{"formula": "Sn2CdPbSe4", "sg": "C2/m", "xc": "PET-MAD-S 1.6 (machine-learned potential)", "K0 [GPa]": 46}
{"formula": "SnSTe", "sg": "I41md", "case": "I substituting for Te, 1 in 8", "xc": "r2SCAN-L", "N(E) within ~0.4 eV of EF [states/eV per atom]": 0.296}
{"formula": "GaCd2LiSe4", "sg": "I-42m", "xc": "TASK", "hole effective mass mh* harmonically averaged over directions [m₀]": 0.472}
{"formula": "Sr2PbO4-type cadmium stannate", "xc": "DFT (r2SCAN)", "a-axis lattice constant [Å]": 5.587, "b-axis lattice constant [Å]": 9.935, "unit-cell edge length c [Å]": 3.200, "experimental value": "a = 5.546, b = 9.888, c = 3.193 Å (diffraction, on the paper's own axes)"}